Calculations on Ag2InAlTe4 (space group #17) with r2SCAN yield an energy of formation of -0.40 eV per atom.
With BEEF-vdW, we obtain for BaRe2Os2Si4 (space group C2/m) an energy of formation of -0.25 eV per atom.
With HSE06, we obtain for columbite-type MgV2O6 an energy of formation of -2.48 eV per atom. In the lab, MgV2O6 (C2/m) shows a formation enthalpy of -2200.5 kJ/mol, or -2.5341 eV/atom (298 K).
With r2SCAN, we obtain for FrH (space group #225) an energy of formation of -0.19 eV per atom.
Calculations on Pr3Os4Al12 (space group P63/mmc) with r2SCAN yield an energy of formation of -0.61 eV per atom.
With r2SCAN+U, we obtain for BiMnGaO5 (space group #55) an energy of formation of -1.76 eV per atom.
Calculations on Ti3WC4 (space group #12) with PBEsol yield an energy of formation of -0.76 eV per atom.
Calculations on Y9HgTaWMo4O32 (space group #3) with PBEsol yield an energy of formation of -2.87 eV per atom.
Calculations on MgAl2Si3O10 (space group #2) with r2SCAN yield an energy of formation of -3.07 eV per atom.
Calculations on CaLaCrO4F3 (space group #9) with r2SCAN yield an energy of formation of -3.22 eV per atom.
Calculations on CdZnAs4 (space group F222) with HSE06 yield an energy of formation of -0.14 eV per atom.
Calculations on PbMnSBr2 (space group #62) with r2SCAN+U+rVV10 yield an energy of formation of -1.03 eV per atom.
With r2SCAN, we obtain for Hf2Zr2Ta2O13 (space group #12) an energy of formation of -3.49 eV per atom.
Calculations on SrCdSeS (space group #160) with HSE06+D3 yield an energy of formation of -1.51 eV per atom.
Calculations on AgBi5Te2 (space group R-3m) with r2SCAN+rVV10 yield an energy of formation of -0.10 eV per atom.
Calculations on tetragonal GeP (space group #107) with r2SCAN yield an energy of formation of 0.08 eV per atom. In the lab, GeP (C2/m) shows a formation enthalpy of -21 kJ/mol (298.15 K).
Calculations on BiTiSbO6 (space group #149) with vdW-DF-cx yield an energy of formation of -2.00 eV per atom.
Calculations on RhVO4 (space group #74) with r2SCAN+U yield an energy of formation of -1.75 eV per atom.
With r2SCANh, we obtain for Mg5WC4 (space group #59) an energy of formation of 0.07 eV per atom.
Calculations on CsK8Br (space group R3m) with optB86b-vdW yield an energy of formation of -0.35 eV per atom.
Calculations on Ca2ZrN2 (space group #166) with r2SCAN+rVV10 yield an energy of formation of -1.41 eV per atom.
With r2SCAN, we obtain for Zr5Al3 (space group #140) an energy of formation of -0.43 eV per atom. Experimentally, Zr5Al3 (I4/mcm) has a formation enthalpy of -384 kJ/mol (Knudsen effusion).
Calculations on Sr3WO6 (space group #1) with r2SCAN+U yield an energy of formation of -2.99 eV per atom.
With HSE06, we obtain for GaAl2GeO5N (space group #8) an energy of formation of -2.14 eV per atom.